KHo(SO4)2·H2O (P21/c): calculated and measured properties

Volume: experiment: 12.44 Å³/atom (293 K, diffraction) | calculated: DFT (r2SCAN) 12.31 Å³/atom